Q: What does PBE+D3(BJ) give for trigonal ReNb3S4Se4 [P3m1]?
A: The calculated density is 6.461 g/cm^3, the mean NN distance is 2.498 Å, the unit-cell parameter a is 3.339 Å, the cell parameter along the c axis is 24.20 Å and the mean bond length between the Re site and its 6 nearest neighbours is 2.464 Å.

Q: What does GGA-PBEsol give for orthorhombic FeCoNi [Imm2] (+2% uniaxial deformation along [100]) (remark: doubtful)?
A: The magnetic moment is 1.6 Bohr magnetons per atom.
In the lab, unstrained Fe0.333Co0.333Ni0.333 (alloy, Fm-3m) shows a saturation moment per atom of 1.702 μB (5 K, SQUID magnetometry).

Q: What does GFN1-xTB (tight binding) give for wurtzite GaN [P63mc] (biaxial ε∥ = -1%, (0001) plane)?
A: The energy relative to the unstrained structure is 1.766 meV per atom and the average of the two in-plane principal stresses (tension taken as positive) is -2.224 GPa.

Task: estimate the GGA-PBEsol result for orthorhombic Cu6GaPb [Pmm2] (-2% uniaxial deformation along [100]).
Answer: longest Ga–neighbour distance in the first coordination sphere 2.854 Å and mean transverse normal strain 0.944 %

Task: estimate the GGA-PBEsol result for tetragonal CaPbHf2O6 [P4/mmm].
Answer: calculated density 8.540 g/cm^3, mean NN distance 2.201 Å, unit-cell parameter a 4.082 Å, cell parameter along the c axis 8.172 Å and mean bond length between the Hf site and its 6 nearest neighbours 2.042 Å

Task: estimate the GGA-PBE result for tetragonal AuHF2 [P4/mmm].
Answer: average volume per atom 16 Å^3/atom

Task: estimate the PBE+U result for Ca5Co3Ge4O16 [P-1].
Answer: formation enthalpy -2.5 eV/atom

Q: What does RPBE give for rhombohedral Ni5CuSe6 [R-3] (remark: doubtful: it includes the strain energy of another functional's geometry)?
A: The formation enthalpy is -0.1 eV/atom.

Task: estimate the rigid-ion Morse (force field) result for orthorhombic TiSiO4 [Cmmm] (+1.5% equibiaxial strain in (001), other strain components zero).
Answer: energy relative to the unstrained structure 7.260 meV per atom and average of the two in-plane principal stresses (tension taken as positive) 7.880 GPa

Q: What does r²SCAN give for rhombohedral NaCd4As3 [R-3m]?
A: The density of states N(E) averaged over approximately EF ± 0.2 eV is 0.023 states/eV per atom.

Task: estimate the GGA-PBEsol result for a two-dimensional crystal of Zr3Cl4F2 (+1.5% in-plane uniaxial strain perpendicular to the shortest lattice vector, other dimensions fixed).
Answer: conduction band minimum below the vacuum level 2.9 eV

Q: What does PBE+D3(BJ) give for cubic CsRbSnBr6 [F-43m] (remark: without LO-TO splitting)?
A: The highest phonon wavenumber at q = 0 (without LO–TO splitting) is 203 cm^-1.